First-principles data

BaZnAsH (space group P4/nmm) by PET-MAD-S 1.6 (machine-learned potential) -> lowest zone-center optical phonon frequency (negative if imaginary) 70.10 1/cm
Sr2CuZnO4 (space group P4/mmm) by PBEsol+DMFT -> largest screened d-shell local moment in the paramagnetic phase 0.536 μB, largest instantaneous d-electron local moment 0.882 μB, m*/m_band 3.738
magnesium selenide (MgSe) (space group No. 160) by r2SCAN -> bulk modulus 50 GPa; vs lab value: MgSe (Fm-3m): bulk modulus 62.8 GPa (powder, energy-dispersive X-ray diffraction under pressure)
Pb4ZnS5 (space group I-4m2) by r²SCAN+rVV10 -> calculated E_g (direct) 0.869 eV